First-principles data

According to MACE-MPA-0 (machine-learned potential), NbY$_{2}$KO$_{6}$ in C2/m, no. 12 has a cell volume per atom of 14.6 A^3/atom.
At the HISS level, AlB2-type CrB$_{2}$ shows an electronic DOS in a window of about ±0.2 eV centered on the Fermi energy of 0.161 states/eV per atom, a spin polarisation near the Fermi level of 3.22 % and a highest spin magnetic moment among all atomic sites of 2.561 μB. In the lab, it shows an ordered moment of 0.5 μB (hexagonal C32 (AlB2-type), single crystal, for Cr, neutron scattering).
According to HSE06, Heusler SnRu$_{2}$Hf in Fm-3m, no. 225 (remark: doubtful) has a calculated E$_{gap}$ of 0.38 eV.
At the SevenNet-0 (machine-learned potential) level, ordered Sn$_{0.375}$Si$_{0.625}$ in I-42m, no. 121 shows a Voigt–Reuss–Hill shear modulus of 21.92 GPa, an E$_{Hill}$ of 58.64 GPa, an elastic constant C$_{11}$ of 84.08 GPa, an elastic constant C$_{12}$ of 48.73 GPa, an elastic constant C$_{13}$ of 48.76 GPa and an elastic constant C$_{33}$ of 80.91 GPa.